DFT results

formula; symmetry; system; functional; remark; result; experiment
SrPbZn2O2S2; No. 156; -; r2SCAN+rVV10; -; computed min. direct gap 2.741 eV; -
TiNb5NiPt; Pmm2; +1.5% biaxial strain in the (100) plane; MACE-MPA-0 (machine-learned potential); -; V/N 17.1 Å³/atom; -
orthorhombic GeS; -; -; DFT-HSE06; -; computed min. direct gap 1.724 eV; smallest direct gap = 1.7 eV (single crystal, 20 K, photoreflectance)
RuCoCu2Al6; No. 156; -; SevenNet-0 (machine-learned potential); -; V/N 14.7 Å³/atom; -
C2Cl16Si6; P-1; at 4.5 GPa; PET-MAD-S 1.6+D3(BJ) (machine-learned potential); -; V/N 20.2 Å³/atom; -
Pb4MgSe2Te3; No. 107; -; DFT-PBEsol; -; ΔEf -0.50 eV per atom; -
ZnIn2Se4; No. 160; -; HSE06+D3; -; V/N 26.2 Å³/atom; ZnIn2Se4 (I-4): volume = 26.60 Å³/atom (diffraction)
ScMnAu2; No. 123; -; MACE-MPA-0 (machine-learned potential); not the ground state; "elastic constant C44 55.38 GPa; Poisson's ratio (Hill) 0.378; polycrystalline P-wave velocity 3.330 km s⁻¹; shear sound speed (polycrystalline) 1.474 km s⁻¹; Debye temperature from elastic wave velocities 189.3 K"; -
Cs3Cl2Br; No. 187; -; DFT-PBEsol; -; compression modulus 14 GPa; -
YPt2B2C; No. 139; +2% uniaxial strain along [001]; DFT-PBEsol; -; V/N 12.8 Å³/atom; -
NdCuSi; No. 129; -; PET-OMat-S (machine-learned potential); -; V/N 19.9 Å³/atom; NdCuSi (P63/mmc): volume = 20.01 Å³/atom (diffraction)
Pd6CuAuIn2; No. 2; -1.6% biaxial strain in the (001) plane; DFT-PBEsol; -; "DOS near EF (about ±0.4 eV) 0.416 states/eV per atom; total energy per atom referenced to zero strain 7.780 meV per atom; mean in-plane stress (negative in compression) -5.229 GPa"; -
Rh3Ag2Cu2; I4mm; -; optB88-vdW; -; DOS near EF (about ±0.2 eV) 1.039 states/eV per atom; -
Sc2AgCu2; No. 139; -; r2SCAN+SOC; -; DOS near EF (about ±0.2 eV) 0.524 states/eV per atom; -
Hf5FeZn4; No. 123; -; SevenNet-l3i5 (machine-learned potential); doubtful: it relaxed to a cell whose proportions differ from the given one's by over 8%; V/N 17.6 Å³/atom; -
Ga6P2NSb3; No. 156; -; DFT-r2SCAN; -; "reflectance R at λ = 589 nm 32.75 %; index of refraction n for 589 nm light 3.638; imaginary part of the refractive index at 589 nm 0.361; index of refraction n for 193 nm light 1.286; imaginary part of the refractive index at 193 nm 2.586"; -